Computed values

B4 Ni1 O10 Y2 (No. 14)
functional: r2SCAN+U
remark: without LO-TO splitting
highest phonon wavenumber at q = 0 (without LO–TO splitting): 1144 cm^-1

Br1 Nd1 S1 (No. 14)
functional: r2SCAN+rVV10
remark: without LO-TO splitting
highest phonon wavenumber at q = 0 (without LO–TO splitting): 326 cm^-1

In2GeS4 (C2/m)
functional: r2SCAN
remark: has imaginary modes; without LO-TO splitting
highest phonon wavenumber at q = 0 (without LO–TO splitting): 306 cm^-1

Cs2KSmCl6 (Fm-3m)
functional: r2SCAN+rVV10
remark: has imaginary modes; without LO-TO splitting
highest phonon wavenumber at q = 0 (without LO–TO splitting): 296 cm^-1

B-type Lu2O3
functional: r2SCAN
remark: without LO-TO splitting
highest phonon wavenumber at q = 0 (without LO–TO splitting): 641 cm^-1
experimental value: Lu2O3 (Ia-3): highest zone-centre phonon 612 cm⁻¹ (Raman)

Cu1 Sc5 Se8 (No. 216)
functional: r2SCAN
remark: without LO-TO splitting
highest phonon wavenumber at q = 0 (without LO–TO splitting): 302 cm^-1

Li2WO4-IV (No. 15)
functional: r2SCAN
remark: without LO-TO splitting
highest phonon wavenumber at q = 0 (without LO–TO splitting): 897 cm^-1

Ba3 Mn1 Nb2 O9 (No. 164)
functional: r2SCAN+U
remark: without LO-TO splitting
highest phonon wavenumber at q = 0 (without LO–TO splitting): 786 cm^-1

Ba1 O4 Si1 Zn1 (No. 173)
functional: r2SCAN
remark: without LO-TO splitting
highest phonon wavenumber at q = 0 (without LO–TO splitting): 987 cm^-1

Cs1 F3 Tl1 (No. 225)
functional: r2SCAN
remark: has imaginary modes; without LO-TO splitting
highest phonon wavenumber at q = 0 (without LO–TO splitting): 442 cm^-1

La1 O1 P1 Zn1 (No. 129)
functional: r2SCAN
remark: without LO-TO splitting
highest phonon wavenumber at q = 0 (without LO–TO splitting): 457 cm^-1

Ga3 Ge2 O14 Pb3 Sb1 (No. 150)
functional: r2SCAN
remark: without LO-TO splitting
highest phonon wavenumber at q = 0 (without LO–TO splitting): 838 cm^-1

Ca2 O4 Zr1 (No. 55)
functional: r2SCAN
remark: without LO-TO splitting
highest phonon wavenumber at q = 0 (without LO–TO splitting): 652 cm^-1

F4 Fe1 (No. 14)
functional: r2SCAN+U+rVV10
remark: without LO-TO splitting
highest phonon wavenumber at q = 0 (without LO–TO splitting): 781 cm^-1

Cs2 O8 P2 U1 (No. 164)
functional: r2SCAN+U
remark: has imaginary modes; without LO-TO splitting
highest phonon wavenumber at q = 0 (without LO–TO splitting): 1166 cm^-1

Cu1 O2 Pt1 (No. 53)
functional: r2SCAN
remark: without LO-TO splitting
highest phonon wavenumber at q = 0 (without LO–TO splitting): 652 cm^-1

Bi1 Ca1 O6 Rh1 (No. 163)
functional: r2SCAN
remark: has imaginary modes; without LO-TO splitting
highest phonon wavenumber at q = 0 (without LO–TO splitting): 651 cm^-1

La2As4O9 (P-1)
functional: r2SCAN
remark: without LO-TO splitting
highest phonon wavenumber at q = 0 (without LO–TO splitting): 823 cm^-1

Ge1 I2 (No. 186)
functional: r2SCAN+rVV10
remark: without LO-TO splitting
highest phonon wavenumber at q = 0 (without LO–TO splitting): 188 cm^-1

paraelectric LiNbO3
functional: r2SCAN
remark: has imaginary modes; without LO-TO splitting
highest phonon wavenumber at q = 0 (without LO–TO splitting): 883 cm^-1
experimental value: LiNbO3 (R-3): highest zone-centre phonon 738 cm⁻¹ (powder, Raman scattering)

In1 Sc1 Se2 (No. 160)
functional: r2SCAN+rVV10
remark: has imaginary modes; without LO-TO splitting
highest phonon wavenumber at q = 0 (without LO–TO splitting): 277 cm^-1

O8 Sn3 Sr2 (No. 12)
functional: r2SCAN
remark: without LO-TO splitting
highest phonon wavenumber at q = 0 (without LO–TO splitting): 619 cm^-1

Mg2 O8 Ti3 (No. 12)
functional: r2SCAN
remark: without LO-TO splitting
highest phonon wavenumber at q = 0 (without LO–TO splitting): 708 cm^-1

As4 Co1 F18 (No. 14)
functional: r2SCAN+U+rVV10
remark: without LO-TO splitting
highest phonon wavenumber at q = 0 (without LO–TO splitting): 775 cm^-1

Ba1 Bi1 F7 Mg1 (No. 14)
functional: r2SCAN
remark: without LO-TO splitting
highest phonon wavenumber at q = 0 (without LO–TO splitting): 535 cm^-1

matlockite-type TbOCl
functional: r2SCAN
remark: without LO-TO splitting
highest phonon wavenumber at q = 0 (without LO–TO splitting): 526 cm^-1

Cs3Fe2Cl9 (P-3m1)
functional: r2SCAN+U+rVV10
remark: has imaginary modes; without LO-TO splitting
highest phonon wavenumber at q = 0 (without LO–TO splitting): 334 cm^-1

BaNb2O6 (C2221)
functional: r2SCAN
remark: without LO-TO splitting
highest phonon wavenumber at q = 0 (without LO–TO splitting): 901 cm^-1

As2 Cu1 Mg2 O8 (No. 2)
functional: r2SCAN
remark: without LO-TO splitting
highest phonon wavenumber at q = 0 (without LO–TO splitting): 895 cm^-1

Ni1 O24 P6 W3 (No. 1)
functional: r2SCAN+U
remark: without LO-TO splitting
highest phonon wavenumber at q = 0 (without LO–TO splitting): 1321 cm^-1

CuInTeS (Cc)
functional: r2SCAN+rVV10
remark: without LO-TO splitting
highest phonon wavenumber at q = 0 (without LO–TO splitting): 298 cm^-1

W (Pm-3n)
functional: r2SCAN
remark: without LO-TO splitting
highest phonon wavenumber at q = 0 (without LO–TO splitting): 248 cm^-1